Compound	Symmetry	System	Functional	Remark	Result	lab value
ordered Cd0.2Zn0.8Te	P3m1	-	r²SCAN+rVV10	-	mh* (harmonic average over directions) 0.370 mₑ	-
ordered Mg0.5Hg0.5Se0.25Te0.75	P-4m2	-	DFT (PBEsol)	-	mh* (harmonic average over directions) 0.172 mₑ; GH 12.35 GPa; E_Hill 33.65 GPa; elastic stiffness c11 63.09 GPa; elastic stiffness c12 24.17 GPa	-
LaAgO	P4/nmm	-	r²SCAN+D4	-	formation energy from the elements -2.14 eV per atom	-
MgGa2O4	Cmcm	-	PBE0-1/3	-	GH 97.35 GPa; E_Hill 253.1 GPa; maximum zone-centre phonon frequency ω_max of the modelled cell 743.8 cm-1; isotropic Poisson ratio (VRH) 0.300; aggregate compressional wave velocity VP 7.636 km s⁻¹; isotropic aggregate VS 4.081 km s⁻¹	-
KLi4NBr2	R-3m	-	DFT-LDA	-	me* 0.35 mₑ	-
ScIn2Al	P4/mmm	in the unit cell of YIn2Al	HSE06 hybrid DFT	without LO-TO splitting	top zone-centre optical mode 206 cm-1	-
nickel monoaluminide	Pmmn	-	r²SCAN+SOC	-	mean atomic volume 12.2 A^3/atom	NiAl (Pm-3m): volume 11.96 Å³/atom (diffraction)
Na2Te5	C2/m	-	WC	doubtful: it includes the strain energy of another functional's geometry	formation energy from the elements -0.36 eV per atom	-